Computed values

## TeSeO6 [C2], sheet, 1 layer
HSE06@PBE results
ionisation energy: 10.51 eV

## Heusler TiFe2Sn [Fm-3m]
GGA-PBEsol results
volume per atom: 13.3 Å^3/atom
experimental value: volume = 14.01 Å³/atom (diffraction)